Simulation summary

Ti$_6$P in P$\bar{3}$1m, No. 162 was studied in r²SCAN+rVV10, where its DOS near E$_F$ (about ±0.2 eV) equals 0.582 states/eV per atom. Within r2SCAN, MgCu$_2$GeTe$_3$Se in Cm, No. 8 (cell parameters taken from MgCu$_2$SiTe$_3$Se) is found to have an average distance from each atom to its closest neighbor of 2.482 Å and a mean Ge-site bond distance (CN = 4) of 2.562 Å. KNaMgTe$_2$ in I$\bar{4}$m2, No. 119 was studied in PBEsol (remark: without LO-TO splitting), where its highest-frequency Γ mode without LO–TO splitting equals 247 1/cm. BeZnSe2 in Pmn21 was studied in r2SCAN, where its average volume per atom equals 19.8 Å³ per atom. Ag$_2$Al$_3$ in P$\bar{3}$m1, No. 164 was studied in PBEsol (remark: without LO-TO splitting), where its highest-frequency Γ mode without LO–TO splitting equals 295 1/cm. Within rVV10, Ti$_3$S$_3$SeTe$_2$ in P31m, No. 157 is found to have a calculated band gap of 0.00 eV. Within r2SCAN, Sc4HfAg in P4/mmm is found to have a formation energy from the elements of -0.04 eV per atom. Cs$_2$KOBr in P4/mmm, No. 123 was studied in SevenNet-l3i5 (machine-learned potential), where its B$_0$ equals 16 GPa. Rb$_2$Ag$_2$ThS$_4$ in C2/m, No. 12 was studied in PBEsol, where its static dielectric constant κ equals 11.6. When unstrained SiS2 (I-42d) is measured, the volume is 21.34 Å³/atom (diffraction). CdI2-type SiS$_2$ (uniaxial strain ∥ [11$\bar{2}$0]: +1%) was studied in optB88-vdW, where its average volume per atom equals 18.6 Å³ per atom. Within PBEsol, Pt$_4$GeSi in P4mm, No. 99 is found to have a ρλ along the c-axis of 53.05 10⁻¹⁶ Ω m². Within PET-OMat-S (machine-learned potential), Cs$_4$Cu$_3$Ag in Pmm2, No. 25 ((001) in-plane biaxial strain of -1%) is found to have a strain energy E$_s$ of 0.438 meV/atom and a mean in-plane normal stress in the tension-positive convention of -0.174 GPa.